Task: estimate the r2SCAN meta-GGA result for GeHfO4 (#14).
Answer: atomic volume 10.9 Å3/atom
Experimentally, GeHfO4 (I41/a) has a volume of 10.34 Å³/atom (diffraction).

Q: What does PET-OMAD-S (machine-learned potential) give for ordered CaS0.5Te0.5 (#160)?
A: The atomic volume is 35.8 Å3/atom.